Q: What does PBEsol give for ordered Ba0.5Sr0.5F2 [P4/nmm, No. 129]?
A: The K_0 is 67 GPa.

Q: What does PBE give for HfPtGe [F-43m] (on the lattice of TiPtGe)?
A: The K_0 is 225 GPa.

Task: estimate the PET-OMAD-S+D3(BJ) (machine-learned potential) result for LiSbS3 [R3c, No. 161].
Answer: K_0 54 GPa

Q: What does MACE-MPA-0 (machine-learned potential) give for ordered Ga0.75Al0.25Sb0.75As0.25 [Amm2, No. 38]?
A: The K_0 is 51 GPa.

Task: estimate the MACE-MPA-0 (machine-learned potential) result for Nb3PtSi4 [Pm, No. 6].
Answer: K_0 171 GPa

Task: estimate the PBEsol result for Ga5P3As2 [Imm2] (on the lattice of In5P3As2).
Answer: K_0 21 GPa

Q: What does r2SCAN give for TiPtAl2 [Fm-3m, No. 225] (using the TiNiAl2 cell parameters)?
A: The K_0 is 205 GPa.

Q: What does PET-OMat-S (machine-learned potential) give for Ta2W3CN4 [Amm2, No. 38]?
A: The K_0 is 352 GPa.

Q: What does SevenNet-l3i5 (machine-learned potential) give for PbCdSSe [P4/mmm, No. 123]?
A: The K_0 is 57 GPa.

Task: estimate the PBEsol result for rocksalt germanium monoselenide [Fm-3m, No. 225].
Answer: K_0 66 GPa
As measured, GeSe (Pnma) has a bulk modulus of 37.9 GPa.

Task: estimate the SevenNet-l3i5 (machine-learned potential) result for V6FeAu [Pm-3].
Answer: K_0 176 GPa

Task: estimate the PET-OMAD-S (machine-learned potential) result for PbSi3CGe3 [Pmm2, No. 25].
Answer: K_0 78 GPa

Q: What does r2SCAN give for BaMgSi [P4/nmm]?
A: The K_0 is 37 GPa.

Task: estimate the GFN1-xTB (tight binding) result for Ge3Si7 [Imm2].
Answer: K_0 80 GPa

Task: estimate the PET-OMat-S (machine-learned potential) result for ordered Sn0.6Ge0.2Si0.2 [R3m, No. 160].
Answer: K_0 44 GPa

Q: What does MACE-MPA-0 (machine-learned potential) give for PbSi5C4Ge2 [R3, No. 146]?
A: The K_0 is 97 GPa.

Task: estimate the MACE-MPA-0 (machine-learned potential) result for tantalum monocarbide [Fm-3m, No. 225] (using the VC cell parameters).
Answer: K_0 695 GPa
In experiments on unstrained TaC (rock salt, Fm-3m), the bulk modulus is 283 GPa (single crystal, from measured single-crystal elastic constants).

Q: What does MACE-MPA-0 (machine-learned potential) give for NbSiC2 [P6_3mc, No. 186]?
A: The K_0 is 124 GPa.

Q: What does SevenNet-0 (machine-learned potential) give for L12 Au3Ni?
A: The K_0 is 145 GPa.

Task: estimate the SevenNet-0 (machine-learned potential) result for γ-cuprous bromide.
Answer: K_0 53 GPa
Experiment gives CuBr (F-43m) a bulk modulus of 36.6 GPa (powder, high-pressure neutron diffraction).

Task: estimate the PBE result for ordered GeS0.5Se0.5 [R-3m, No. 166].
Answer: K_0 61 GPa

Task: estimate the r2SCAN result for PbNbO3 [Pm-3m, No. 221].
Answer: K_0 195 GPa

Task: estimate the SevenNet-0 (machine-learned potential) result for Bi4PO4Br [C2/m, No. 12].
Answer: K_0 67 GPa

Q: What does PET-OMat-S (machine-learned potential) give for Zn3SSeTe [P3m1, No. 156]?
A: The K_0 is 53 GPa.